MnFe2Ni9 (P-3m1), +1.5% uniaxial strain along [1-100] by SevenNet-0 (machine-learned potential) → volume 11.2 Å³/atom
Ca3TiCAs2 (P-6m2), under an applied pressure of 1 GPa by GGA-PBE (remark: not the ground state) → volume 22.8 Å³/atom
SnGe9 (Imm2) by LDA → volume 23.9 Å³/atom
Ga8P7As (R3) by GGA-PBEsol → volume 18.6 Å³/atom
CsSrBr3 (P1) by GGA-PBE → volume 43.8 Å³/atom
AgAl (P-6m2) by PET-OMat-S (machine-learned potential) → volume 16.8 Å³/atom; vs experiment: AgAl (R-3m): volume 17.18 Å³/atom (diffraction)
In2GaN3 (Imm2) by PET-MAD-S 1.6 (machine-learned potential) → volume 14.1 Å³/atom
Ga2Al2N3As (P3m1) by CHGNet 0.3.0 (machine-learned potential) (remark: doubtful: it relaxed to a cell whose proportions differ from the given one's by over 8%) → volume 13.5 Å³/atom
zinc telluride (P63/mmc), under an applied pressure of 1 GPa by GGA-PBEsol → volume 22.5 Å³/atom; vs experiment: ZnTe (F-43m) at ambient pressure: volume 28.08 Å³/atom (diffraction)
NiAs-type molybdenum mononitride, under an applied pressure of 2.5 GPa by PET-OMat-S (machine-learned potential) → volume 10.0 Å³/atom; vs experiment: MoN (P63mc) at ambient pressure: volume 10.01 Å³/atom (diffraction)
InGaSb2 (Ima2) by PET-MAD-S 1.6 (machine-learned potential) → volume 32.0 Å³/atom
Ti3InN4 (Pm-3m) by GGA-PBE → volume 10.6 Å³/atom
Hf5Zr2N7 (C2/m) by r²SCAN → volume 11.7 Å³/atom
Si5C3 (P-43m), under biaxial strain of -3% in the (001) plane by Tersoff (force field) → volume 12.1 Å³/atom
Sc3Al5N8 (Pm) by r²SCAN → volume 11.8 Å³/atom
GaScAl2O6 (R3) by GGA-PBEsol → volume 9.5 Å³/atom
GeSiO4 (Pmn21) by LDA → volume 8.4 Å³/atom
Sc2O2Te (I4/mmm) by GGA-PBE → volume 16.4 Å³/atom
LiCaAlSb2 (Pmmm) by GGA-PBE → volume 33.6 Å³/atom
PdNiSi (F-43m) by SevenNet-l3i5 (machine-learned potential) → volume 14.3 Å³/atom
Ge3C (P3m1), uniaxial strain ε = -0.8% along [11-20] by GFN1-xTB (tight binding) → volume 18.3 Å³/atom
HoNiAl4 (Cmcm) by GGA-PBE → volume 17.2 Å³/atom
orthorhombic platinum silicide (Pnma) by rVV10 → volume 15.9 Å³/atom; vs experiment: volume 14.95 Å³/atom (diffraction)
MnFe2Pt3Ni6 (Pmm2) by GGA-PBEsol → volume 12.0 Å³/atom